Q: What does DFT-PBEsol give for ordered W0.75Mo0.25O3 [I4mm] (at 2 gigapascals)?
A: The average volume per atom is 13.8 Å3/atom.

Q: What does DFT-PBEsol give for TiCoAgAl [P4mm] ((001) in-plane biaxial strain of -2.4%)?
A: The average volume per atom is 13.8 Å3/atom.

Q: What does DFT-PBE give for Al2O3 [R3m] (+2.4% uniaxial strain along [0001])?
A: The average volume per atom is 9.5 Å3/atom.
As measured, unstrained Al2O3 (R-3c) has a volume of 8.47 Å³/atom (300 K, diffraction).

Q: What does MACE-MPA-0 (machine-learned potential) give for TaCuAl2 [I-4m2]?
A: The average volume per atom is 15.3 Å3/atom.

Q: What does PET-OMAD-S+D3(BJ) (machine-learned potential) give for ZnSiN2 [R3m]?
A: The average volume per atom is 10.3 Å3/atom.

Task: estimate the PBE+D3(BJ) result for Ag2ZnIn2S5 [P3m1] ((0001) in-plane biaxial strain of +4.5%).
Answer: average volume per atom 24.9 Å3/atom

Q: What does DFT-r2SCAN give for Mn3AlC [Pm-3m] (remark: doubtful)?
A: The average volume per atom is 12.4 Å3/atom.

Task: estimate the DFT-PBE result for Dy2CrGe2 [C2/m].
Answer: average volume per atom 21.1 Å3/atom

Task: estimate the PBE+D3(BJ) result for In2GaAlSb4 [P3m1].
Answer: average volume per atom 32.2 Å3/atom

Task: estimate the MACE-MPA-0 (machine-learned potential) result for CuCo2BiO4 [C2/m] (at 15 gigapascals).
Answer: average volume per atom 10.9 Å3/atom

Task: estimate the optB86b-vdW result for BaAgBi [P63/mmc] (at 1 GPa).
Answer: average volume per atom 31.7 Å3/atom
When BaAgBi (P63/mmc) at ambient pressure is measured, the volume is 32.17 Å³/atom (293 K, diffraction).

Q: What does MACE-MPA-0 (machine-learned potential) give for Hf2N2O [C2/m]?
A: The average volume per atom is 12.0 Å3/atom.